Simulation summary

[HSEsol] C4H20B4Cl2N2O6 (P-1, #2), under 1 GPa pressure: calculated smallest valence-to-conduction band gap at the same k-point = 5.320 eV
[PBEsol] TaV8 (I4/mmm, #139): V/N = 13.5 A^3/atom
[PET-OMat-S (machine-learned potential)] Sn2AuNi9 (P4/mmm, #123): elastic stiffness coefficient c44 = 87.35 GPa, isotropic Poisson ratio (VRH) = 0.328, polycrystalline longitudinal sound velocity = 4.948 km/s, transverse acoustic velocity vT in polycrystalline form = 2.505 km/s, elastic-constant Debye temperature TD = 357.5 K
[r2SCAN+D3(BJ)] C6H10ClNO2 (P-1, #2) (remark: doubtful): orientationally averaged effective hole mass (harmonic average) = 4.268 m0
[MGGAC] C17H22O5S (P1, #1), under 6 GPa pressure: orientationally averaged effective hole mass (harmonic average) = 2.896 m0
[PBEsol] CuAlPt2W2 (P21/m, #11): V/N = 14.5 A^3/atom
[HSE06+D3] C2Br6Zn (P21/c, #14), under 2 GPa pressure: lattice parameter a = 5.771 angstrom, lattice parameter b = 9.034 angstrom, lattice parameter c = 10.65 angstrom, crystallographic density Dx = 3.995 g/cm³, avg. NN distance rNN = 1.932 angstrom
[PBEsol+D3] Mg4La4N4SO3 (Cm), +4.5% biaxial strain in the (001) plane: calculated Eg = 0.61 eV
[r2SCAN] chalcopyrite GaCuS2 (I-42d, #122), uniaxially strained by +0.75% along [100]: me* = 0.17 m0; vs observed: unstrained GaCuS2 (I-42d): electron mass = 0.13 m_e (phase-shift-difference)
[SevenNet-l3i5 (machine-learned potential)] RhFe2Zr3 (P4/mmm, #123): lowest ω_opt(Γ) (< 0 if imaginary) = 50.19 1/cm
[PBEsol] MgK2I4 (Cmmm, #65): V/N = 44.9 A^3/atom
[r2SCAN] 2H-AlCuO2, biaxial ε∥ = +1%, (10-10) plane: calculated Eg = 2.13 eV
[PBEsol] Mn3Sn (Fm-3m) (remark: not the ground state): magnetic moment = 1.73 μB/atom
[HSE06] CuPd3Mg4 (Pmmm, #47): calculated Eg = 0.00 eV
[BEEF-vdW] C3H6NSb (C2/c, #15), under 1 GPa pressure: V/N = 12.2 A^3/atom; vs observed: C3H6NSb (C2/c) at ambient pressure: volume = 12.48 Å³/atom (173 K, diffraction)
[r2SCAN] GeBiSbTe4, 2D slab, under an in-plane biaxial strain of +1.2% (remark: doubtful): valence band maximum below the vacuum level = 5.42 eV